Simulation summary

According to PET-OMAD-S (machine-learned potential), V3C (space group Pnma) (remark: doubtful: it relaxed to a cell whose proportions differ from the given one's by over 8%) has an isotropic shear modulus μ (Hill approximation) of 105.3 GPa, a VRH-averaged elastic modulus E of 276.1 GPa, a relative energy E_rel (reference: Cmcm structure) of 7.98 meV/atom, a Poisson's ratio from the Hill-averaged bulk and shear moduli of 0.312, a polycrystalline P-wave velocity of 7.684 km s⁻¹ and a shear sound speed (polycrystalline) of 4.020 km s⁻¹. According to SevenNet-0 (machine-learned potential), MoAu3 (space group I4/mmm) has an isotropic shear modulus μ (Hill approximation) of 13.40 GPa, a VRH-averaged elastic modulus E of 39.17 GPa, an elastic stiffness constant C11 of 179.9 GPa, an elastic stiffness constant C12 of 154.9 GPa, an elastic stiffness constant C13 of 162.7 GPa and an elastic stiffness constant C33 of 200.9 GPa. At the PET-OMat-S (machine-learned potential) level, MnPd7 (space group Cmmm) shows an isotropic shear modulus μ (Hill approximation) of 48.89 GPa, a VRH-averaged elastic modulus E of 130.4 GPa, a Poisson's ratio from the Hill-averaged bulk and shear moduli of 0.334, a polycrystalline P-wave velocity of 4.228 km s⁻¹, a shear sound speed (polycrystalline) of 2.113 km s⁻¹ and a θ_D^el of 285.1 K. According to PET-MAD-S 1.6 (machine-learned potential), CsPbH (space group P21/m) (on the lattice of CsSnH) has an isotropic shear modulus μ (Hill approximation) of 7.55 GPa, a VRH-averaged elastic modulus E of 18.94 GPa, a Poisson's ratio from the Hill-averaged bulk and shear moduli of 0.255, a polycrystalline P-wave velocity of 2.040 km s⁻¹, a shear sound speed (polycrystalline) of 1.170 km s⁻¹ and a θ_D^el of 119.2 K. According to PET-OMAD-S (machine-learned potential), Ga8AsP3Sb4 (space group C2) has an isotropic shear modulus μ (Hill approximation) of 36.14 GPa, a VRH-averaged elastic modulus E of 90.69 GPa, a Poisson's ratio from the Hill-averaged bulk and shear moduli of 0.255, an empirically estimated Vickers hardness of 5.457 GPa, a polycrystalline P-wave velocity of 4.594 km s⁻¹ and a shear sound speed (polycrystalline) of 2.635 km s⁻¹. At the r2SCAN level, NaSe (space group Cmce) (remark: doubtful: it relaxed to a cell whose proportions differ from the given one's by over 8%) shows an isotropic shear modulus μ (Hill approximation) of 9.04 GPa, a VRH-averaged elastic modulus E of 23.55 GPa, a Poisson's ratio from the Hill-averaged bulk and shear moduli of 0.303, a polycrystalline P-wave velocity of 3.060 km s⁻¹ and a shear sound speed (polycrystalline) of 1.626 km s⁻¹. According to MACE-MPA-0 (machine-learned potential), Na4Li4HfZrO8 (space group P-1) has an isotropic shear modulus μ (Hill approximation) of 38.57 GPa, a VRH-averaged elastic modulus E of 96.31 GPa, a Poisson's ratio from the Hill-averaged bulk and shear moduli of 0.248, a polycrystalline P-wave velocity of 5.494 km s⁻¹, a shear sound speed (polycrystalline) of 3.178 km s⁻¹ and a θ_D^el of 452.5 K. At the Stillinger-Weber (force field) level, HgZn7S6Se2 (space group P3m1) shows an isotropic shear modulus μ (Hill approximation) of 28.83 GPa, a VRH-averaged elastic modulus E of 77.44 GPa, an elastic stiffness constant C11 of 119.0 GPa, an elastic stiffness constant C12 of 61.65 GPa, an elastic stiffness constant C13 of 61.28 GPa and an elastic stiffness constant C33 of 135.2 GPa. At the WC level, Ca2SiO4 (space group I4/mmm) (at 16 GPa) shows an isotropic shear modulus μ (Hill approximation) of 133.7 GPa, a VRH-averaged elastic modulus E of 338.1 GPa, an elastic stiffness constant C11 of 406.3 GPa, an elastic stiffness constant C12 of 143.9 GPa and an elastic stiffness constant C13 of 152.1 GPa. In the lab, Ca2SiO4 (phase not stated) at ambient pressure shows a Young's modulus of 140 GPa. At the SevenNet-0 (machine-learned potential) level, Ti5C2N3 (space group Immm) shows an isotropic shear modulus μ (Hill approximation) of 155.4 GPa, a VRH-averaged elastic modulus E of 394.2 GPa, a Poisson's ratio from the Hill-averaged bulk and shear moduli of 0.268, a polycrystalline P-wave velocity of 9.750 km s⁻¹, a shear sound speed (polycrystalline) of 5.487 km s⁻¹ and a θ_D^el of 848.7 K. Experimentally, Ti5C2N3 (alloy, Fm-3m) has a Young's modulus of 459 GPa (298 K, sound velocity) and a Poisson's ratio of 0.212 (298 K, sound velocity). Experimentally, TiC0.40N0.60 (rocksalt (B1), Fm-3m) has a shear modulus of 200 GPa (ceramic, 300 K, surface Brillouin scattering). According to rev-vdW-DF2, cubic RuSe2 has an isotropic shear modulus μ (Hill approximation) of 95.85 GPa, a VRH-averaged elastic modulus E of 236.1 GPa, an elastic stiffness constant C11 of 319.3 GPa, an elastic stiffness constant C12 of 60.05 GPa and an elastic stiffness constant C44 of 78.19 GPa. According to PET-OMat-S (machine-learned potential), PdAg2Cu3Sn6 (space group P3m1) has an isotropic shear modulus μ (Hill approximation) of 16.76 GPa, a VRH-averaged elastic modulus E of 46.39 GPa, an elastic stiffness constant C11 of 84.14 GPa, an elastic stiffness constant C12 of 65.40 GPa, an elastic stiffness constant C13 of 51.76 GPa and an elastic stiffness constant C33 of 92.52 GPa. At the PBEsol level, Fe7Ni2 (space group P-3m1) shows an isotropic shear modulus μ (Hill approximation) of 80.82 GPa, a VRH-averaged elastic modulus E of 213.1 GPa, an elastic stiffness constant C11 of 345.1 GPa, an elastic stiffness constant C12 of 144.0 GPa, an elastic stiffness constant C13 of 104.0 GPa and an elastic stiffness constant C33 of 363.4 GPa. According to MACE-MPA-0 (machine-learned potential), Zn2PbS3 (space group P-3m1) has an isotropic shear modulus μ (Hill approximation) of 23.47 GPa, a VRH-averaged elastic modulus E of 63.42 GPa, an elastic stiffness constant C11 of 90.79 GPa, an elastic stiffness constant C12 of 59.40 GPa, an elastic stiffness constant C13 of 52.84 GPa and an elastic stiffness constant C33 of 131.4 GPa. According to PET-OMat-S (machine-learned potential), Li3MgRu4Zn4 (space group Cm) has an isotropic shear modulus μ (Hill approximation) of 40.80 GPa, a VRH-averaged elastic modulus E of 109.2 GPa, a Poisson's ratio from the Hill-averaged bulk and shear moduli of 0.338, a polycrystalline P-wave velocity of 4.844 km s⁻¹, a shear sound speed (polycrystalline) of 2.396 km s⁻¹ and a θ_D^el of 333.5 K. According to PET-MAD-S 1.6 (machine-learned potential), Al3Y3AgCuHg (space group P-6) has an isotropic shear modulus μ (Hill approximation) of 40.41 GPa, a VRH-averaged elastic modulus E of 102.6 GPa, an elastic stiffness constant C11 of 115.6 GPa, an elastic stiffness constant C12 of 39.69 GPa, an elastic stiffness constant C13 of 62.20 GPa and an elastic stiffness constant C33 of 110.9 GPa. According to PBEsol, MgZn4S3Se2 (space group Imm2) has an isotropic shear modulus μ (Hill approximation) of 27.30 GPa, a VRH-averaged elastic modulus E of 72.27 GPa, a Poisson's ratio from the Hill-averaged bulk and shear moduli of 0.324, a polycrystalline P-wave velocity of 4.963 km s⁻¹ and a shear sound speed (polycrystalline) of 2.534 km s⁻¹. According to PET-OMat-S (machine-learned potential), Zn2Fe3Ge (space group R-3m) has an isotropic shear modulus μ (Hill approximation) of 52.81 GPa, a VRH-averaged elastic modulus E of 139.2 GPa, an elastic stiffness constant C11 of 199.3 GPa, an elastic stiffness constant C12 of 94.44 GPa, an elastic stiffness constant C13 of 87.41 GPa and an elastic stiffness constant C33 of 207.7 GPa. At the PET-OMat-S (machine-learned potential) level, Ge4S2SeTe (space group R3m) shows an isotropic shear modulus μ (Hill approximation) of 18.79 GPa, a VRH-averaged elastic modulus E of 47.66 GPa, an elastic stiffness constant C11 of 78.78 GPa, an elastic stiffness constant C12 of 24.95 GPa, an elastic stiffness constant C13 of 25.47 GPa and an elastic stiffness constant C33 of 31.86 GPa. According to PET-OMat-S (machine-learned potential), Nb5Mo (space group Cmmm) has an isotropic shear modulus μ (Hill approximation) of 18.99 GPa, a VRH-averaged elastic modulus E of 55.04 GPa, a Poisson's ratio from the Hill-averaged bulk and shear moduli of 0.449, a polycrystalline P-wave velocity of 4.872 km s⁻¹, a shear sound speed (polycrystalline) of 1.477 km s⁻¹ and a θ_D^el of 191.8 K. At the PET-OMat-S (machine-learned potential) level, VCo2Pb (space group Fm-3m) shows an isotropic shear modulus μ (Hill approximation) of 32.54 GPa, a VRH-averaged elastic modulus E of 90.75 GPa, a Poisson's ratio from the Hill-averaged bulk and shear moduli of 0.394, a polycrystalline P-wave velocity of 4.154 km s⁻¹, a shear sound speed (polycrystalline) of 1.735 km s⁻¹ and a θ_D^el of 239.9 K. According to MACE-MPA-0 (machine-learned potential), MoCd12 (space group Im-3) has an isotropic shear modulus μ (Hill approximation) of 12.23 GPa, a VRH-averaged elastic modulus E of 34.01 GPa, an elastic stiffness constant C11 of 66.85 GPa, an elastic stiffness constant C12 of 43.85 GPa, an elastic stiffness constant C44 of 12.75 GPa and a Poisson's ratio from the Hill-averaged bulk and shear moduli of 0.390. At the PET-OMat-S+D3(BJ) (machine-learned potential) level, Rb4NaI5 (space group Immm) shows an isotropic shear modulus μ (Hill approximation) of 5.72 GPa, a VRH-averaged elastic modulus E of 14.79 GPa, a Poisson's ratio from the Hill-averaged bulk and shear moduli of 0.294, a polycrystalline P-wave velocity of 2.317 km s⁻¹, a shear sound speed (polycrystalline) of 1.253 km s⁻¹ and a θ_D^el of 116.6 K. According to r2SCAN, In6P3AsSb2 (space group P3m1) has an isotropic shear modulus μ (Hill approximation) of 27.09 GPa, a VRH-averaged elastic modulus E of 69.94 GPa, an elastic stiffness constant C11 of 95.68 GPa, an elastic stiffness constant C12 of 38.11 GPa, an elastic stiffness constant C13 of 31.15 GPa and an elastic stiffness constant C33 of 109.2 GPa. At the MACE-MPA-0 (machine-learned potential) level, LaCuNiGe2 (space group I-4m2) shows an isotropic shear modulus μ (Hill approximation) of 44.99 GPa, a VRH-averaged elastic modulus E of 116.4 GPa, an elastic stiffness constant C11 of 169.4 GPa, an elastic stiffness constant C12 of 44.11 GPa, an elastic stiffness constant C13 of 73.01 GPa and an elastic stiffness constant C33 of 129.4 GPa. At the PBEsol level, Sr2NI (space group R-3m) shows an isotropic shear modulus μ (Hill approximation) of 27.99 GPa, a VRH-averaged elastic modulus E of 70.01 GPa, an elastic stiffness constant C11 of 89.74 GPa, an elastic stiffness constant C12 of 29.88 GPa and an elastic stiffness constant C13 of 24.32 GPa. According to PET-OMAD-S (machine-learned potential), SrAuGe3 (space group I4mm) has an isotropic shear modulus μ (Hill approximation) of 23.39 GPa, a VRH-averaged elastic modulus E of 63.09 GPa, an elastic stiffness constant C11 of 94.03 GPa, an elastic stiffness constant C12 of 60.94 GPa, an elastic stiffness constant C13 of 54.61 GPa and an elastic stiffness constant C33 of 97.76 GPa. According to rVV10, BaSrTl4O4 (space group P2/m) has an isotropic shear modulus μ (Hill approximation) of 18.04 GPa, a VRH-averaged elastic modulus E of 46.96 GPa, a Poisson's ratio from the Hill-averaged bulk and shear moduli of 0.301, a polycrystalline P-wave velocity of 2.772 km s⁻¹ and a shear sound speed (polycrystalline) of 1.478 km s⁻¹. At the GFN1-xTB (tight binding) level, TaSi4C5 (space group P3m1) (remark: doubtful: the cell is unstable against strain in DFT) shows an isotropic shear modulus μ (Hill approximation) of 97.75 GPa, a VRH-averaged elastic modulus E of 249.2 GPa, an elastic stiffness constant C11 of 343.6 GPa, an elastic stiffness constant C12 of 119.5 GPa, an elastic stiffness constant C13 of 87.73 GPa and an elastic stiffness constant C33 of 383.0 GPa. According to SevenNet-l3i5 (machine-learned potential), CaPd6Bi (space group Amm2) has an isotropic shear modulus μ (Hill approximation) of 37.95 GPa, a VRH-averaged elastic modulus E of 102.9 GPa, an ω_max(Γ) of the simulation cell of 207.3 cm-1, a relative energy vs. P4/mmm ordering of 6.143 meV/atom, a Poisson's ratio from the Hill-averaged bulk and shear moduli of 0.355 and a polycrystalline P-wave velocity of 4.023 km s⁻¹. According to PET-OMat-S (machine-learned potential), Ga4Al3P4As3 (space group Imm2) has an isotropic shear modulus μ (Hill approximation) of 43.43 GPa, a VRH-averaged elastic modulus E of 108.1 GPa, a Poisson's ratio from the Hill-averaged bulk and shear moduli of 0.245, an empirically estimated Vickers hardness of 6.558 GPa, a polycrystalline P-wave velocity of 5.807 km s⁻¹ and a shear sound speed (polycrystalline) of 3.375 km s⁻¹. According to MACE-MPA-0 (machine-learned potential), Cu2HgTiSe2Te2 (space group C2) has an isotropic shear modulus μ (Hill approximation) of 12.89 GPa, a VRH-averaged elastic modulus E of 35.19 GPa, a Poisson's ratio from the Hill-averaged bulk and shear moduli of 0.365, a polycrystalline P-wave velocity of 3.164 km s⁻¹, a shear sound speed (polycrystalline) of 1.460 km s⁻¹ and a θ_D^el of 163.1 K.